DFT results

r2SCAN+rVV10 gives MgCd2Se3 (Cmc2_1) a volume of 28 Å³ per atom.

r2SCAN+rVV10 predicts that BaZrN2 (P4/nmm) has a volume of 18 Å³ per atom.

In the lab, Cu3PS4 (Pmn21) shows a volume of 17.52 Å³/atom (diffraction). r2SCAN+rVV10 predicts that copper(I) tetrathiophosphate (Pmn2_1) has a volume of 17 Å³ per atom.

DFT-r2SCAN gives AgCd2InSe4 (I-42m) a volume of 28 Å³ per atom.

DFT-r2SCAN gives TiTaMo (I4mm) a volume of 17 Å³ per atom.

r2SCAN+U gives CuMgO2 (Cmme) a volume of 9 Å³ per atom.

r2SCAN+rVV10 predicts that Ho3AlS6 (Cmc21) has a volume of 22 Å³ per atom.

r2SCAN+rVV10 gives double perovskite Ba2ZnMoO6 a volume of 13 Å³ per atom.

DFT-r2SCAN predicts that Ga2SiSe (I-42d) has a volume of 23 Å³ per atom.

r2SCAN+rVV10 predicts that La5Fe2B6 (R-3m) has a volume of 17 Å³ per atom.

DFT-r2SCAN predicts that CoNi6Al (Fm-3m) has a volume of 11 Å³ per atom.

DFT-r2SCAN predicts that NaP5 (Pnma) has a volume of 21 Å³ per atom.

r2SCAN+rVV10 gives Sc3AsTe2 (R-3m) a volume of 23 Å³ per atom.

r2SCANh gives Pb2Ti3O8 (C2/m) a volume of 14 Å³ per atom.

DFT-r2SCAN gives MgPd3Sn (C2/c) a volume of 16 Å³ per atom.

DFT-PBEsol predicts that W2Fe3P (P6_3/mmc) has a volume of 12 Å³ per atom.

DFT-r2SCAN gives Mg2RhAl4Ge2 (I4/mmm) a volume of 18 Å³ per atom.

r2SCAN+U gives gallium orthovanadate (C2/m) a volume of 12 Å³ per atom.

As measured, YMg (Pm-3m) has a volume of 27.65 Å³/atom (diffraction). DFT-r2SCAN gives B2 YMg a volume of 28 Å³ per atom.

r2SCAN+rVV10 predicts that InGeSe (R-3m) has a volume of 27 Å³ per atom.

DFT-r2SCAN predicts that PbZrO4 (Pnc2) has a volume of 13 Å³ per atom.

DFT-r2SCAN predicts that Li8Ag (I4/mmm) has a volume of 19 Å³ per atom.

DFT-r2SCAN gives LiSc3S4 (C2/m) a volume of 18 Å³ per atom.

DFT-r2SCAN gives IrV3O9 (C2/c) a volume of 15 Å³ per atom.

DFT-r2SCAN gives KCo2P2 (I4/mmm) a volume of 17 Å³ per atom.

r2SCAN+U predicts that Ca5CuO6 (C2/m) has a volume of 13 Å³ per atom.

DFT-r2SCAN gives AsHS2 (Cc) a volume of 22 Å³ per atom.

DFT-r2SCAN predicts that Y5AlS4 (I4/m) has a volume of 22 Å³ per atom.

DFT-r2SCAN predicts that Sr3CaHg (Cm) has a volume of 44 Å³ per atom.

r2SCAN+rVV10 predicts that Ca4In3Ge4 (C2/m) has a volume of 24 Å³ per atom.

DFT-r2SCAN gives Sc5SbSe5 (Cm) a volume of 23 Å³ per atom.

Experimentally, MoPt2 (Immm) has a volume of 14.77 Å³/atom (diffraction). r2SCAN+rVV10 gives MoPt2 (Immm) a volume of 15 Å³ per atom.